## tetragonal SrTiO3 in P4mm
DFT (PBE) results
calculated density: 4.945 g/cm3
nearest-neighbor distance averaged over all atoms: 2.080 Å
a-axis length: 3.934 Å
c: 3.981 Å
shortest Ti nearest-neighbor distance: 1.869 Å
measured: SrTiO3 (Pm-3m): density = 5.12 g/cm³ (293 K)

## monoclinic HfZrNb4N6 in C2/m
DFT (PBEsol) results
calculated density: 9.214 g/cm3
nearest-neighbor distance averaged over all atoms: 2.176 Å
a-axis length: 10.01 Å
b-axis length: 4.406 Å
c: 6.240 Å
angle β between the conventional lattice vectors a and c: 108.1 deg

## monoclinic NbTi3Ge4Si4 in C2
r2SCAN meta-GGA results
calculated density: 5.894 g/cm3
nearest-neighbor distance averaged over all atoms: 2.550 Å
a-axis length: 8.454 Å
b-axis length: 4.915 Å
c: 8.671 Å
angle β between the conventional lattice vectors a and c: 90.10 deg

## monoclinic Ga4InP3As2 in Cm
DFT (PBEsol) results
calculated density: 4.788 g/cm3
nearest-neighbor distance averaged over all atoms: 2.393 Å
a-axis length: 13.15 Å
b-axis length: 3.964 Å
c: 9.716 Å
angle β between the conventional lattice vectors a and c: 119.4 deg

## Ti3ZrNb2N6 in P3m1
r2SCAN meta-GGA results
calculated density: 6.744 g/cm3
nearest-neighbor distance averaged over all atoms: 2.156 Å
a-axis length: 3.074 Å
c: 15.18 Å
average distance from the Ti site to its 6 nearest neighbors: 2.137 Å

## trigonal Ti2CN in P3m1
r2SCAN meta-GGA results
calculated density: 5.135 g/cm3
nearest-neighbor distance averaged over all atoms: 2.128 Å
a-axis length: 3.030 Å
c: 14.85 Å

## rhombohedral Bi2O2S in R-3m
PBE+D3(BJ) results
calculated density: 8.256 g/cm3
nearest-neighbor distance averaged over all atoms: 2.432 Å
a-axis length: 3.750 Å
c: 23.89 Å
average distance from the S site to its 6 nearest neighbors: 2.927 Å

## tetragonal Li2PbNb2O7 in I4/mmm
DFT (PBE) results
calculated density: 5.901 g/cm3
nearest-neighbor distance averaged over all atoms: 2.051 Å
a-axis length: 3.990 Å
c: 18.34 Å
average distance from the Pb site to its 12 nearest neighbors: 2.818 Å

## wurtzite BSb
DFT (PBE) results
calculated density: 5.998 g/cm3
nearest-neighbor distance averaged over all atoms: 2.280 Å
a-axis length: 3.718 Å
c: 6.132 Å
average distance from the B site to its 4 nearest neighbors: 2.284 Å

## tetragonal IrCoAl2 in P4/mmm
DFT (PBEsol) results
calculated density: 10.20 g/cm3
nearest-neighbor distance averaged over all atoms: 2.502 Å
a-axis length: 2.925 Å
c: 5.806 Å
average distance from the Ir site to its 8 nearest neighbors: 2.579 Å

## trigonal Hf3S4Se2 in P-3m1, P-3m1 order with 17% unlike pairs
PBE+D3(BJ) results
calculated density: 6.762 g/cm3
nearest-neighbor distance averaged over all atoms: 2.584 Å
a-axis length: 3.642 Å
c: 17.56 Å

## InGaSb2 in Cc
DFT (PBEsol) results
calculated density: 5.630 g/cm3
nearest-neighbor distance averaged over all atoms: 2.693 Å
a-axis length: 8.925 Å
b-axis length: 15.41 Å
c: 8.580 Å
angle β between the conventional lattice vectors a and c: 121.1 deg

## rhombohedral In4BAsSb4 in R-3m
r2SCAN meta-GGA results
calculated density: 6.952 g/cm3
nearest-neighbor distance averaged over all atoms: 2.822 Å
a-axis length: 4.021 Å
c: 52.80 Å
average distance from the B site to its 6 nearest neighbors: 2.637 Å

## tetragonal Cu6RuPdN2 in P4/mmm
DFT (PBE) results
calculated density: 8.732 g/cm3
nearest-neighbor distance averaged over all atoms: 2.103 Å
a-axis length: 3.888 Å
c: 7.761 Å
average distance from the Cu site to its 2 nearest neighbors: 1.943 Å

## cubic SrHfO3 in Pm-3m
DFT (PBE) results
calculated density: 7.358 g/cm3
nearest-neighbor distance averaged over all atoms: 2.241 Å
a-axis length: 4.139 Å
average distance from the Hf site to its 6 nearest neighbors: 2.069 Å
measured: a = 4.08 Å (E2_1 (perovskite type)); SrHfO3 (perovskite): density = 7.74 g/cm³ (from unit-cell volume)

## trigonal HfTa5C6 in P-3m1
DFT (PBEsol) results
calculated density: 14.34 g/cm3
nearest-neighbor distance averaged over all atoms: 2.228 Å
a-axis length: 3.160 Å
c: 15.47 Å
average distance from the Hf site to its 6 nearest neighbors: 2.277 Å

## trigonal In3GaAl2N6 in P3m1, P3m1 order with 12% unlike pairs
DFT (PBEsol) results
calculated density: 5.846 g/cm3
nearest-neighbor distance averaged over all atoms: 1.979 Å
a-axis length: 3.327 Å
c: 32.73 Å

## Lu2Si2O7 in C2/m
r2SCAN meta-GGA results
calculated density: 6.201 g/cm3
nearest-neighbor distance averaged over all atoms: 1.734 Å
a-axis length: 6.769 Å
b-axis length: 8.855 Å
c: 4.734 Å
angle β between the conventional lattice vectors a and c: 102.0 deg
measured: density = 6.23 g/cm³ (thortveitite type, monoclinic), a = 6.762, b = 8.835, c = 4.711 Å (293 K, X-ray diffraction, on the paper's own axes)

## rhombohedral GeSi4C5 in R3m
DFT (PBEsol) results
calculated density: 3.823 g/cm3
nearest-neighbor distance averaged over all atoms: 1.890 Å
a-axis length: 3.110 Å
c: 38.11 Å
average distance from the Ge site to its 4 nearest neighbors: 1.943 Å

## tetragonal SrAu2As2 in P4/nmm
DFT (PBEsol) results
calculated density: 9.698 g/cm3
nearest-neighbor distance averaged over all atoms: 2.747 Å
a-axis length: 4.514 Å
c: 10.61 Å
average first-shell bond length around the Au site: 2.639 Å

## SrCa6Cd in P4/mmm
DFT (PBEsol) results
calculated density: 2.454 g/cm3
nearest-neighbor distance averaged over all atoms: 3.563 Å
a-axis length: 5.630 Å
c: 9.404 Å
average distance from the Cd site to its 12 nearest neighbors: 3.626 Å

## tetragonal Ta2Nb2C3 in I4/mmm
DFT (PBEsol) results
calculated density: 11.23 g/cm3
nearest-neighbor distance averaged over all atoms: 2.159 Å
a-axis length: 4.411 Å
c: 8.875 Å
average distance from the Ta site to its 5 nearest neighbors: 2.186 Å

## rhombohedral LiNbN2 in R-3m
r2SCAN meta-GGA results
calculated density: 5.117 g/cm3
nearest-neighbor distance averaged over all atoms: 2.140 Å
a-axis length: 3.084 Å
c: 15.11 Å
average distance from the Li site to its 6 nearest neighbors: 2.273 Å

## rhombohedral Zr5C2P3 in R-3m
DFT (PBEsol) results
calculated density: 6.031 g/cm3
nearest-neighbor distance averaged over all atoms: 2.463 Å
a-axis length: 3.500 Å
c: 44.61 Å
average distance from the P site to its 6 nearest neighbors: 2.602 Å